Li6NiCl8 (Fm-3m): calculated and measured properties

Lattice constant a
- lab: 10.235 Å (powder, X-ray diffraction)
- calculated, LDA: 9.88 Å
- calculated, PBE: 10.27 Å